DFT results

Zr4Ni2O (space group Fd-3m) | r2SCAN meta-GGA | mean atomic volume 16.2 Å3/atom
O4TeTi (space group Pnma) | r2SCAN+D4 | mean atomic volume 14.0 Å3/atom
In7Re(BO3)8 (space group P-1) | r2SCAN meta-GGA | mean atomic volume 10.4 Å3/atom
O4SiZn2 (space group I-42d) | HSE06 hybrid DFT | mean atomic volume 11.4 Å3/atom [expt.: O4SiZn2 (R-3): volume = 12.46 Å³/atom (diffraction)]